First-principles data

In2GaN3 [P-3m1] / DFT (PBEsol) / lowest q = 0 optical phonon frequency ν_opt (minus sign if imaginary) 106.7 cm^-1
K₄H₃Br [Pm3̄m] / DFT (PBE) / heat of formation -0.5 eV atom⁻¹
CuAl [P63/mmc], on the lattice of AgAl / PW91 / average DOS within approximately ±0.2 eV of the Fermi level 0.384 states/eV per atom / average Fermi velocity 8.021 10⁵ m/s
hexagonal MgB₂ / PET-MAD-S 1.6 (machine-learned potential) / volume per atom 9 Å³/atom [experimental value: volume 9.68 Å³/atom (diffraction)]